1. InSbSeTe2, sheet, +6% biaxial strain in its plane: GGA-PBE (remark: without LO-TO splitting) ω_max(Γ) 146 cm-1
2. Nb3Hf3C2N4 (space group C2/m, no. 12): PET-OMat-S (machine-learned potential) frequency of the lowest Γ-point optical mode (negative values denote imaginary frequencies) 84.06 cm-1
3. lead ruthenium niobium oxide (PbRu2NbO6) (space group P4/mmm, no. 123): GGA-PBEsol (remark: doubtful) N(E_F) 0.710 states/eV per atom, maximum atom-resolved spin moment 0.514 Bohr magnetons
4. anatase (TiO2), -1% axial strain in the [110] direction: SCAN cell volume per atom 11.4 Å^3/atom [experiment: unstrained TiO2 (I41/amd): volume 11.36 Å³/atom (diffraction)]
5. WCSe (space group C2/m, no. 12), lattice fixed to that of WCS: r²SCAN average distance from each atom to its closest neighbor 2.043 Å, mean bond length between the Se site and its 15 nearest neighbours 2.795 Å
6. barium lanthanum manganese oxide (Ba2La2MnO6) (space group I4/mmm, no. 139): PET-OMat-S (machine-learned potential) cell volume per atom 17.7 Å^3/atom
7. intermetallic WMo2 (space group P-3m1, no. 164): r2SCAN+rVV10 cell volume per atom 15.6 Å^3/atom
8. titanium ruthenium oxide (TiRuO3) (space group R-3, no. 148): r2SCANh calculated lowest direct band-gap energy E_dir 1.626 eV
9. tantalum niobium carbide (Ta2NbC3) (space group I4/mmm, no. 139): WC calculated energy gap 0.00 eV
10. potassium lanthanum tin oxide (KLaSn2O6) (space group Amm2, no. 38), -1% equibiaxial strain in (010): GGA-PBE unit-cell parameter a 8.184 Å, lattice constant b 5.836 Å, c 5.737 Å, crystal density 6.198 g/cm^3, average distance from each atom to its closest neighbor 2.197 Å, minimum first-shell distance around K 2.868 Å
11. barium zirconium titanium oxide (Ba2ZrTiO6) (space group P4/mmm, no. 123), external pressure of 2.5 GPa: GGA-PBE cell volume per atom 14.0 Å^3/atom
12. Cd4SSeTe2 (space group Pm, no. 6), external pressure of 1.5 GPa: PW91 (remark: doubtful) direction-averaged hole mass m_h (harmonic mean) 0.450 m_e